GGA-PBEsol gives HfWO4 (Cmmm) a density of states within about 0.2 eV of the Fermi energy of 0.718 states/eV per atom, an isotropic shear modulus μ (Hill approximation) of 79.33 GPa, a Young's modulus (Voigt–Reuss–Hill average) of 215.3 GPa, a ν_VRH of 0.357, a polycrystalline longitudinal sound velocity of 5.989 km/s and a S-wave velocity of the polycrystalline material of 2.823 km/s. r²SCAN predicts that P substituting for S in a sheet of VCu2S4 (1 out of 16) has a density of states within about 0.4 eV of the Fermi energy of 0.342 states/eV per atom. LDA predicts that the Pd2SrGe2 (100) surface (No. 139) (t_film = 8.7 Å) has a density of states within about 0.2 eV of the Fermi energy of 0.574 states/eV per atom. HSE06 gives Pd substituting for Ag (site 3 of 3) in AlCu3Ag3 (No. 160) (1 out of 12) a density of states within about 0.4 eV of the Fermi energy of 0.230 states/eV per atom. DD-r2SCANH gives a neutral Cd monovacancy (site 4 of 4) in Zn3Cd4MgS8 (No. 6) (32-atom host supercell) (remark: doubtful: the moment doesn't fit the electron count, so bands are partly filled on this k-mesh) a calculated largest gap near EF of 1.952 eV, a calculated E_LUMO − E_HOMO of 0.000 eV, a cell spin magnetic moment of 1.5 Bohr magnetons and a largest local magnetic moment (spin contribution) of 0.453 Bohr magnetons. r²SCAN gives Se substituting for P in Pd3SrP (No. 6) (1 out of 6) a ΔE_sub of 0.66 eV. r²SCAN predicts that the In2PdZr (001) surface (No. 63) (t_film = 6.9 Å) has a density of states within about 0.2 eV of the Fermi energy of 0.778 states/eV per atom. r2SCAN-L predicts that Zr2HfCN2 (No. 139) (remark: doubtful: it includes the strain energy of another functional's geometry) has an E_form of -1.66 eV/atom. r²SCAN predicts that the AlAu2Zr (110) surface (No. 225) (t_film = 4.6 Å) has a γ_surf of 1.31 J m⁻². r²SCAN gives Li substituting for Pd in L12 Cu3Pd (1 out of 8) (remark: doubtful) a ΔE_sub of 0.29 eV. PET-OMat-S (machine-learned potential) gives Ni3Pt5Co2 (No. 12) an isotropic shear modulus μ (Hill approximation) of 93.39 GPa, a Young's modulus (Voigt–Reuss–Hill average) of 241.7 GPa, a ν_VRH of 0.294, a polycrystalline longitudinal sound velocity of 4.506 km/s, a S-wave velocity of the polycrystalline material of 2.434 km/s and a θD^el of 340.8 K. LDA predicts that the (010) surface of HfSiC2 (Pmc21) (12.4 Å film) (remark: doubtful: it includes the strain energy of another functional's geometry) has a γ_surf of 2.38 J m⁻². optPBE-vdW gives the Mn6CN2 (11-20) surface (No. 162) (t_film = 9.4 Å) a work function φ of 4.05 eV. TASK gives AlGa7Se5S3 (No. 156) a calculated largest gap near EF of 2.141 eV and a calculated E_LUMO − E_HOMO of 2.141 eV. r²SCAN gives a neutral Se-on-Ni antisite (4-fold site) in AgNi5Se8 (I-4m2) (28-atom cell) a density of states within about 0.4 eV of the Fermi energy of 0.558 states/eV per atom. HSE12s predicts that the Sn4AgSb5 (110) surface (No. 139) (t_film = 12.0 Å) (remark: doubtful) has a density of states within about 0.2 eV of the Fermi energy of 0.373 states/eV per atom. LDA predicts that Al4Rh2Ir (No. 65) has an E_form of -0.91 eV/atom. Hartree-Fock gives Al8IrCu7O16 (No. 12) (dopants close together) (remark: doubtful: the cells may be in different spin or electronic states, so their differences needn't come from the stated change) a largest local magnetic moment (spin contribution) of 0.930 Bohr magnetons. HISS gives the Hg2BeTe3 (100) surface (No. 36) (t_film = 6.5 Å) a calculated energy gap of 2.34 eV. mBEEF gives the BiHgRbBr6 (11-20) surface (No. 149) (t_film = 14.6 Å) an E_vac − E_VBM of 7.29 eV. HSE06 gives a neutral Sc monovacancy (16-fold site) in Ni7Sc3B2 (No. 12) (36-atom host supercell) a density of states within about 0.4 eV of the Fermi energy of 0.378 states/eV per atom. TM gives the (001) surface of Tl2CO3 (C2/m) (12.8 Å film) (remark: doubtful: it includes the strain energy of another functional's geometry) a γ_surf of 0.16 J m⁻². GGA-PBEsol gives the NiPdCoFe (110) surface (No. 99) (t_film = 3.6 Å) (remark: doubtful) a DOS spin polarization near EF of -58.09 %. r²SCAN predicts that a neutral As monovacancy in Ga2In2P3As (No. 42) (32-atom host supercell) has a cell spin magnetic moment of 1 Bohr magnetons and a largest local magnetic moment (spin contribution) of 0.104 Bohr magnetons. When bulk MgGeO3 (Pbca) is measured, the optical gap is 5.68 eV (polycrystal, 295 K, diffuse reflectance). r2SCAN+D3(BJ) gives a two-dimensional crystal of MgGeO3 (magnesium metagermanate) (No. 11) (1 layer thick) a calculated energy gap of 4.57 eV. HSE06 predicts that the Zn3AuPt2 (110) surface (No. 123) (t_film = 4.0 Å) (remark: doubtful: it includes the strain energy of another functional's geometry) has a γ_surf of 1.41 J m⁻². HSEsol gives a (100) film of NiHfAs2 (about 10 Å thick (on the ordered crystal's own axes), with Bi for the outermost As) a calculated energy gap of 0.00 eV. GGA-PBEsol predicts that a neutral H interstitial defect in Ti2NbC3 (No. 164) (24-atom host supercell) has a density of states within about 0.4 eV of the Fermi energy of 0.271 states/eV per atom. GGA-PBEsol gives a neutral Pt monovacancy (next to 8 Pt, 2 W and 2 Zn) in ZnPt6W (No. 123) (32-atom host supercell) a density of states within about 0.4 eV of the Fermi energy of 0.547 states/eV per atom. mBEEF predicts that Zn substituting for B (site 2 of 2) in BS2 (boron disulfide) (No. 14) (1 out of 8) (remark: doubtful: it includes the strain energy of another functional's geometry) has a ΔE_sub of 1.43 eV. vdW-DF-C09 predicts that PtPd7Mo4 (No. 5) has a density of states within about 0.4 eV of the Fermi energy of 0.669 states/eV per atom. PET-OMat-S (machine-learned potential) predicts that Fe2NiP (I-4) has a V/N of 11.0 Å³/atom.